SnSiO4 [Cmmm], -4.5% biaxial strain in the (100) plane by PBEsol -> computed Eg^dir 2.759 eV
InGaZnO4 [R3m] by r²SCAN -> computed Eg^dir 1.557 eV; vs measured: InGaZnO4 (R-3m): band gap = 3.27 eV (powder, optical gap)
CdI2, ultrathin sheet by HSE06@PBE -> computed Eg^dir 3.620 eV
Bi2S3, ultrathin sheet, on the lattice of Bi2Se3 by LDA -> computed Eg^dir 1.216 eV
ScIn2GaN4 [Cmmm], +2.25% uniaxial strain along [001], other dimensions held by PBE -> computed Eg^dir 0.331 eV
8H-SiC [P63mc], +1.5% uniaxial strain along [11-20] by HSE06 -> computed Eg^dir 3.830 eV; vs measured: unstrained SiC (3C, F-43m): smallest direct gap = 6.0 eV (298 K)
ScInGa2O6 [R3], +0.8% biaxial strain in the (0001) plane by HSE06 -> computed Eg^dir 4.150 eV
Ga3AlAs3Sb [Pmm2] by HSE06+D3(BJ)-ATM -> computed Eg^dir 1.406 eV
NaAgClBr [R3m], +3% biaxial strain in the (0001) plane by HSE06@PBE -> computed Eg^dir 3.597 eV
SnGeN2 [Ima2], +0.5% biaxial strain in the (001) plane by PBE0@PBE -> computed Eg^dir 2.846 eV
delafossite AgInO2 [R-3m] by HSE06@PBE -> computed Eg^dir 2.528 eV; vs measured: smallest direct gap = 3.0 eV (3-layer polytype, powder, diffuse reflectance)
CdZn3O4 [Cm], +3.6% biaxial strain in the (001) plane, other dimensions held by PBE0@PBE -> computed Eg^dir 2.540 eV; vs measured: CdZn3O4 (alloy, P63mc): band gap = 2.46 eV (film, near-band-edge luminescence)
SrTaSbO6 [F-43m] by HSE06@PBE -> computed Eg^dir 4.931 eV
InGa3B4O12 [R32], -2.4% biaxial strain in the (0001) plane by HSE06@PBE -> computed Eg^dir 4.592 eV
alpha-LiAlO2 [R-3m], +0.8% uniaxial strain along [1-100] by HSE06@PBE -> computed Eg^dir 7.968 eV
Na5InS4 [P21/m], +1.5% biaxial strain in the (010) plane by PBE0@PBE -> computed Eg^dir 3.740 eV